DFT results

rhombohedral Al₃FeLiAs₄ [R3m, No. 160] by DFT (r2SCAN) → bulk modulus 69 GPa
chalcopyrite AlCuSe₂ [I4̄2d, No. 122] by DFT (r2SCAN) → bulk modulus 72 GPa; vs lab value: bulk modulus = 84 GPa (chalcopyrite)
monoclinic VTiN₂ [P2/c, No. 13] by DFT (r2SCAN) → bulk modulus 273 GPa
cubic WMn₂Si [Fm3̄m, No. 225] by DFT (r2SCAN) → bulk modulus 300 GPa
cubic Cr₂CdTe₄ [Fd3̄m, No. 227] by r2SCAN+rVV10 → bulk modulus 57 GPa
cubic Ni₃CoMn₄As₄ [P4̄3m, No. 215] by DFT (r2SCAN) → bulk modulus 123 GPa
trigonal Mn₁₁V₃Nb₄ [P3̄m1, No. 164] by DFT-PBEsol → bulk modulus 248 GPa
monoclinic FeMnYO₄ [P2/m, No. 10] by DFT (r2SCAN) → bulk modulus 152 GPa
rhombohedral SnCdAs₂ [R3̄m, No. 166] by r2SCAN+rVV10 → bulk modulus 75 GPa
hexagonal DyK₃F₆ [P6̄2m, No. 189] by DFT (r2SCAN) → bulk modulus 17 GPa
monoclinic CuGeO₃ [P2₁/c, No. 14] by r2SCAN+U → bulk modulus 181 GPa; vs lab value: CuGeO3 (Pmma): bulk modulus = 40 GPa (energy-dispersive synchrotron X-ray diffraction)
monoclinic K₂VO₉Se₂ [Cc, No. 9] by DFT (r2SCAN) → bulk modulus 47 GPa
monoclinic Ni₄Ag₆LiO₁₂ [P2/m, No. 10] by DFT (r2SCAN) → bulk modulus 133 GPa
breithauptite (NiSb) by DFT (r2SCAN) → bulk modulus 125 GPa
HfVF6 [Fm-3m] by DFT (r2SCAN) → bulk modulus 84 GPa
hexagonal Ga₂MoAs₄ [P6̄m2, No. 187] by DFT (r2SCAN) → bulk modulus 76 GPa
cubic BaAs₂O₆ [P4₁32, No. 213] by DFT-PBEsol → bulk modulus 104 GPa
tetragonal Al₅Os₈Re₂Ta₅ [P4/mmm, No. 123] by DFT (r2SCAN) → bulk modulus 276 GPa
triclinic Fe₂GeO₅ [P1̄, No. 2] by r2SCAN+U → bulk modulus 143 GPa
Fr2PtSb2 [Cmcm] by r2SCAN+rVV10 → bulk modulus 19 GPa
Ba3NF3 [P21/m] by DFT (r2SCAN) → bulk modulus 47 GPa
hexagonal Mn₄WNb [P6₃mc, No. 186] by DFT (r2SCAN) → bulk modulus 120 GPa
orthorhombic SbAs [Pnma, No. 62] by DFT (r2SCAN) → bulk modulus 23 GPa
tetragonal Fe₄LaBaAs₄ [P4/mmm, No. 123] by DFT (r2SCAN) → bulk modulus 73 GPa